revPBE run on Sc₂Co₂N₃Cl₃ [P6̄m2, No. 187] (remark: not the ground state) finished: net magnetization = 0.41 μB/atom
PBE+U run on Bi₂Mn₂Fe₂O₉ [P2₁/c, No. 14] finished: net magnetization = 0.00 μB/atom
PBE+U run on K2MnGe2O6 [C2221] finished: net magnetization = 0.46 μB/atom
LDA run on Cr₂OSI₂ [Pmm2, No. 25], under an applied pressure of 2 GPa finished: net magnetization = 1.00 μB/atom
LDA run on Ga2MnSi [Fm-3m] (remark: not the ground state) finished: net magnetization = 0.78 μB/atom
PBE run on LaNdBi₂ [R3̄m, No. 166], under biaxial strain of +3% in the (0001) plane, other dimensions fixed finished: net magnetization = 0.79 μB/atom
LDA run on half-Heusler ErNiBi [F4̄3m, No. 216] finished: net magnetization = 0.96 μB/atom
PBEsol run on NdSb [I4/mmm, No. 139], strained +4.5% in shear between [100] and [001] finished: net magnetization = 0.00 μB/atom [measured: unstrained NdSb (Fm-3m): saturation moment per atom 1.405 μB (single crystal, in a saturating field, 1.8 K, high-field magnetization)]
PBE run on Pr₂CdTiO₆ [Fm3̄m, No. 225] finished: net magnetization = 0.41 μB/atom
r2SCAN+rVV10 run on PtPd2Ni [Pmm2] finished: net magnetization = 0.50 μB/atom
BLYP run on B2 TiCo finished: net magnetization = 0.43 μB/atom
PBEsol run on rhombohedral Cr₂S₃ finished: net magnetization = 0.00 μB/atom